La4Bi3Se (space group P2/c) was studied in r²SCAN+rVV10, where its V/N equals 34.3 Å³/atom.
Within DFT-r2SCAN, half-Heusler ThPtSn is found to have a V/N of 26.2 Å³/atom.
Within DFT-r2SCAN, YMn2Si2 (space group I4/mmm) is found to have a V/N of 15.8 Å³/atom.
Ba2ThSe4 (space group Pbam) was studied in r²SCAN+rVV10, where its V/N equals 33.9 Å³/atom.
Within vdW-DF-cx, SnSb2Te4 (space group R-3m) is found to have a V/N of 31.8 Å³/atom. As measured, SnSb2Te4 (R-3m) has a volume of 31.94 Å³/atom (diffraction).
Gd2MgO4 (space group Pnma) was studied in DFT-r2SCAN, where its V/N equals 13.3 Å³/atom.
Within DFT-r2SCAN, HP-LaPdSn is found to have a V/N of 24.0 Å³/atom.
Within DFT-r2SCAN, Er4Ni3Si (space group Pmm2) is found to have a V/N of 19.8 Å³/atom.
CdZn2O3 (space group Cc) was studied in DFT-r2SCAN, where its V/N equals 13.1 Å³/atom.
Within DFT-r2SCAN, YMg2Pt (space group Cmcm) is found to have a V/N of 21.7 Å³/atom.
lead hexaselenohypodiphosphate (space group P21/c) was studied in r²SCAN+rVV10, where its V/N equals 26.0 Å³/atom.
YPdPb (space group P-62m) was studied in DFT-r2SCAN, where its V/N equals 22.6 Å³/atom.
Within DFT-r2SCAN, Sc2RuIn (space group Fm-3m) is found to have a V/N of 19.0 Å³/atom. Experiment gives Sc2RuIn (P4/mmm) a volume of 19.23 Å³/atom (293 K, diffraction).
CaMg2F6 (space group P42/mnm) was studied in DFT-r2SCAN, where its V/N equals 12.4 Å³/atom.
Rh2HfSi (space group Fm-3m) was studied in DFT-r2SCAN, where its V/N equals 14.9 Å³/atom.
Within DFT-r2SCAN, SrCu2As2 (space group C2/m) is found to have a V/N of 18.8 Å³/atom.
Mn5PdS8 (space group F-43m) was studied in r²SCANh, where its V/N equals 18.6 Å³/atom.
Th2Se2S (space group R-3m) was studied in rev-vdW-DF2, where its V/N equals 28.5 Å³/atom.
kesterite-type copper magnesium tin selenide was studied in DFT-r2SCAN, where its V/N equals 24.0 Å³/atom.
Within DFT-r2SCAN, YbAuIn (space group P-62m) is found to have a V/N of 23.0 Å³/atom. As measured, YbAuIn (P-62m) has a volume of 23.02 Å³/atom (diffraction).
Within r²SCAN+rVV10, MgZnSnO4 (space group Imma) is found to have a V/N of 11.4 Å³/atom.
Sr2Pd2Ge (space group Fdd2) was studied in r²SCAN+rVV10, where its V/N equals 23.5 Å³/atom.
Within DFT-r2SCAN, A15 niobium-germanium is found to have a V/N of 17.0 Å³/atom. In the lab, Nb3Ge (Pm-3n) shows a volume of 17.25 Å³/atom (diffraction).
Within DFT-r2SCAN, AgSeO4 (space group C2/c) is found to have a V/N of 15.5 Å³/atom.
Within DFT-PBEsol, Mo2Co3Si (space group P63/mmc) is found to have a V/N of 11.7 Å³/atom.
Sc5TaC4 (space group C2/m) was studied in DFT-r2SCAN, where its V/N equals 14.8 Å³/atom.
Within r²SCAN0, Y3InO6 (space group R-3) is found to have a V/N of 14.3 Å³/atom.
Within r²SCAN+rVV10, Mg3Ga2Se6 (space group R3) is found to have a V/N of 26.1 Å³/atom.
Within DFT-r2SCAN, Hf6CO (space group P-31c) is found to have a V/N of 17.6 Å³/atom.
HgInGa3As4S (space group R3m) was studied in r²SCAN+rVV10, where its V/N equals 24.2 Å³/atom.
HfCoSi (space group Pnma) was studied in DFT-r2SCAN, where its V/N equals 14.3 Å³/atom.
Within r²SCAN+rVV10, CuCdAlS3 (space group Cm) is found to have a V/N of 20.2 Å³/atom.